With DFT (r2SCAN), we obtain for CdCu2SiTe2S2 in C2 an elastic constant C11 of 98.3 GPa, an elastic constant C12 of 53.0 GPa, an elastic constant C13 of 41.5 GPa, an elastic constant C22 of 89.5 GPa, an elastic constant C23 of 55.4 GPa and an elastic constant C33 of 97.9 GPa.

With DFT (r2SCAN), we obtain for K2CaThF8 in I-4m2 an average QTAIM charge of K of 0.89 e, an average QTAIM charge of Ca of 1.72 e, an average QTAIM charge of Th of 3.01 e and an average QTAIM charge of F of -0.81 e.

With DFT (r2SCAN), we obtain for alpha-Ga2O3 in R-3c a B/G of 2.27, a compressional wave velocity of 7.60 km s⁻¹, a transverse acoustic velocity of 4.01 km s⁻¹, a Debye velocity of 4.48 km s⁻¹, a Debye temperature of 627 K and a κ_min of 1.9 W/mK. Experiment gives Ga2O3 (C2/m) a Debye temperature of 562 K (single crystal, from elastic constants measured by resonant ultrasound spectroscopy).

With r2SCAN+U+rVV10, we obtain for Tl3Fe2I8 in P1 a shortest Fe–I distance of 2.53 Å and a shortest Tl–I distance of 3.30 Å.